How well do first-principles methods describe FeSiO3 (Pbca)?

Bulk modulus: calculated: PBE+U 66.7 GPa; r2SCAN, Reuss's bound, as under hydrostatic pressure 83.5 GPa; PBE0, Reuss's bound, as under hydrostatic pressure 73.5 GPa; r2SCAN+U, Reuss's bound at 300 K 80.7 GPa; DFT-HSE06 75.3 GPa; RPBE 83.7 GPa; HSEsol 90.1 GPa; RPBE, Reuss's bound, as under hydrostatic pressure 78.6 GPa; r2SCAN+rVV10 102 GPa; r2SCANh 92.4 GPa; r2SCAN+D4, Reuss's bound, as under hydrostatic pressure 92.1 GPa; PBE0 76 GPa; DFT-r2SCAN 87.3 GPa; HSE06, Reuss's bound, as under hydrostatic pressure 72.9 GPa | expt.: 100 GPa (orthoferrosilite); 101 GPa (ferrosilite, 298 K, adiabatic, Voigt-Reuss-Hill average)
Volume: calculated: PBE+U 11.62 Å³/atom; PBE0 11.15 Å³/atom; revPBE 12.63 Å³/atom; B3LYP 11.58 Å³/atom; r2SCAN+U, at 300 K with vibrations 11.18 Å³/atom; MS2 11 Å³/atom; HSEsol 10.76 Å³/atom; DFT-HSE06 11.17 Å³/atom; DFT-PBE 12.27 Å³/atom; r2SCAN+rVV10 10.77 Å³/atom; r2SCAN0 10.83 Å³/atom; DFT-r2SCAN 10.95 Å³/atom; r2SCAN+U 11.04 Å³/atom; r2SCAN+U+rVV10 10.88 Å³/atom | expt.: 10.94 Å³/atom (297 K, diffraction); 10.94 Å³/atom (diffraction)
Transverse speed of sound: calculated: r2SCAN+U 3.69 km/s | expt.: 3.605 km/s (295 K, Voigt-Reuss-Hill average of measured elastic constants); 3.72 km/s (pyroxene (ferrosilite))
Formation energy: calculated: DFT-HSE06 -2.391 eV/atom; LAK -2.37 eV/atom; BLYP -2.121 eV/atom; HSEsol -2.434 eV/atom; r2SCAN0 -2.623 eV/atom; r2SCAN+D4 -2.363 eV/atom; DFT-PBE -2 eV/atom; r2SCANh -2.443 eV/atom; MS2 -2.106 eV/atom; r2SCAN+U -2.478 eV/atom; DFT-r2SCAN -2.317 eV/atom; PBE0 -2.4 eV/atom; r2SCAN+rVV10 -2.354 eV/atom; PBE+U -2.491 eV/atom | expt.: -1194.4 kJ/mol, or -2.4758 eV/atom (formation enthalpy, ferrosilite, 298.15 K)
Mean speed of sound: calculated: r2SCAN+U 4.1 km/s | expt.: 4.026 km/s (measured elastic constants)
Debye temperature: calculated: r2SCAN+U 549 K | expt.: 540 K (single crystal, from elastic constants, mean sound speed from measured single-crystal elastic constants)
Density: calculated: r2SCAN+U+rVV10 4.03 g/cm³; r2SCAN+U 3.97 g/cm³ | expt.: 4014 kg/m³, or 4.014 g/cm³ (enstatite structure, 298 K); 4 g/cm³ (orthopyroxene, 298 K)
Poisson's ratio: calculated: HSEsol 0.247; r2SCANh 0.251; PBE+U 0.228; DFT-HSE06 0.226; r2SCAN+rVV10 0.273; revPBE 0.332; RPBE 0.323; r2SCAN+D4 0.263; DFT-r2SCAN 0.25; r2SCAN0 0.251; r2SCAN+U 0.256; PBE0 0.227 | expt.: 0.28 (295 K, Voigt-Reuss-Hill average of measured elastic constants)
Néel temperature: calculated: r2SCAN+U 23 K | expt.: -233 °C, or 40 K (ferrosilite); 38 K (orthoferrosilite, synthetic, approximate); 37 K (orthopyroxene, Mössbauer spectroscopy)